rhombohedral Ca<sub>2</sub>PBr in R-3m, #166 by r2SCAN+rVV10 → formation energy -1.81 eV per atom
monoclinic Ho<sub>2</sub>Cr<sub>2</sub>C<sub>3</sub> in C2/m, #12 by DFT-r2SCAN (remark: 4f moments left out) → net magnetic moment μ 0.00 μB per atom
trigonal GaGeO<sub>3</sub> in P-31m, #162 by r2SCANh → total (electronic + ionic) dielectric constant 8.3
tetragonal BaSr<sub>3</sub>Ti<sub>4</sub>O<sub>12</sub> in I4mm, #107 by DFT-HSE06 → net magnetic moment μ 0.00 μB per atom
ZrCuSn in Pnma by linear response in LDA → largest Stoner product 0.38
defect chalcopyrite CdIn<sub>2</sub>Se<sub>4</sub> by HSE06+D3 → calculated E<sub>g</sub>^dir 1.88 eV, calculated density 5.67 g cm⁻³, formation energy with respect to competing phases -30 meV atom⁻¹ [measured: smallest direct gap = 1.49 eV (β, absorption edge), density = 5.54 g/cm³ (β)]
orthorhombic HfTiN in Cmmm, #65 by DFT-r2SCAN → K<sub>0</sub> 208 GPa
tetragonal K<sub>3</sub>NaSn<sub>3</sub>Se<sub>8</sub> in P4/nbm, #125 by DFT-HSE06 → calculated E<sub>g</sub>^dir 2.40 eV
orthorhombic Rb<sub>3</sub>AuGe<sub>4</sub> in Pmmn, #59 by DFT-r2SCAN → V/N 33.3 Å³ per atom [measured: volume = 32.68 Å³/atom (diffraction)]
Na2In2GeS6 in Cc by HSE06+D3 → V/N 23.9 Å³ per atom [measured: volume = 25.07 Å³/atom (293 K, diffraction)]
trigonal ZrNb<sub>3</sub>Al<sub>2</sub>C<sub>2</sub> in P3m1, #156 by DFT-r2SCAN → calculated density 6.13 g cm⁻³, formation energy with respect to competing phases 40 meV atom⁻¹, cohesive energy 6.55 eV per atom, electronic density of states at the Fermi level N(E<sub>F</sub>) 0.40 per eV per atom
Mn2FeAl3 in C2/m, double counting: fixed, bands: r2scan, kelvin: 600 by r2SCAN+DMFT at 600 K with a fixed double counting → relative change in resistivity for a tenfold reduction in the assumed scattering rate 8 %, paramagnetic PF (DMFT, 600 K) 0.0 μW/(cm K²), κ<sub>e</sub>(600 K) from paramagnetic DMFT 10.4 W/m-K
orthorhombic GaTaBr<sub>8</sub> in Cmcm, #63 by DFT-r2SCAN → calculated density 4.22 g cm⁻³, formation energy with respect to competing phases -2 meV atom⁻¹, cohesive energy 3.17 eV per atom
rhombohedral FeCo<sub>3</sub>Ni<sub>3</sub> in R3, #146, double counting: fixed, bands: r2scan, kelvin: 600, wavelength: 5000 by r2SCAN+DMFT at 600 K with a fixed double counting, paramagnetic, from the conductivity under 0.5 eV → DMFT plasma frequency from the optical conductivity below 0.5 eV 6.02 eV
hexagonal ordered TiSb<sub>0.5</sub>P<sub>0.5</sub> in P6<sub>3</sub>/mmc, #194 by DFT-r2SCAN → calculated density 5.72 g cm⁻³, formation energy with respect to competing phases -62 meV atom⁻¹, cohesive energy 4.84 eV per atom, electronic density of states at the Fermi level N(E<sub>F</sub>) 0.35 per eV per atom
orthorhombic Tl<sub>2</sub>Cu<sub>2</sub>SnTe<sub>4</sub> in Fmm2, #42 by DFT-HSE06 → net magnetic moment μ 0.00 μB per atom
monoclinic ZnMnSi<sub>2</sub>O<sub>6</sub> in C2/c, #15, (110) surface plane by r2SCAN+U → E<sub>surf</sub> 0.90 J/m²
orthorhombic Ca<sub>2</sub>AlSi<sub>3</sub> in Imm2, #44 by phonons alone in PBEsol, at 300 K → electron mean free path at 300 K 5.4 nm
tetragonal BaNb<sub>7</sub>O<sub>9</sub> in P4/mmm, #123 by DFT-r2SCAN → root mean square Fermi velocity 4.53 10⁵ m/s
stannite Cu<sub>2</sub>CdSiTe<sub>4</sub> by DD-RSH-CAM with spin-orbit coupling → calculated difference between the lowest direct and fundamental band gaps (E<sub>dir</sub> − E<sub>g</sub>) in DD-RSH-CAM 0.03 eV
triclinic CaH<sub>4</sub>As<sub>2</sub>O<sub>8</sub> in P-1, #2 by DFT-HSE06 → calculated E<sub>g</sub>^dir 6.17 eV
rhombohedral CsNi<sub>4</sub>Sb<sub>2</sub> in R-3m, #166 by DFT-r2SCAN → K<sub>0</sub> 63 GPa
orthorhombic Rb<sub>2</sub>GeP<sub>2</sub> in Ibam, #72 by r2SCAN+rVV10 → a-axis lattice thermal conductivity at 300 K (r2SCAN, phonon BTE) 1.17 W/m-K, b-axis κ<sub>l</sub> at T = 300 K obtained by solving the BTE with the r²SCAN functional 0.87 W/m-K, κ<sub>L</sub>,c(300 K) from DFT (r2SCAN) + phonon BTE 3.40 W/m-K, mean free path above which phonons carry half of the heat at 300 K (Boltzmann transport, r²SCAN) 14.0 nm, average lattice thermal conductivity κ<sub>L</sub> at 300 K without isotope scattering (Boltzmann transport equation, r2SCAN) 1.86 W/m-K, τ<sub>4ph</sub>⁻¹/τ<sub>tot</sub>⁻¹ for heat-carrying modes (r2SCAN-BTE, T = 300 K) 10.8 %
ScGa in Cmcm by DFT-r2SCAN → charge-current spin polarization P<sub>j</sub> (majority spin positive) 30 %, lowest intraband plasma frequency over all polarization directions 2.92 eV, largest principal plasma frequency 3.90 eV, ρλ product 16.2 10⁻¹⁶ Ω m², ρλ along the best axis 12.7 10⁻¹⁶ Ω m², ρ<sub>0λ</sub> along the worst transport axis 22.6 10⁻¹⁶ Ω m²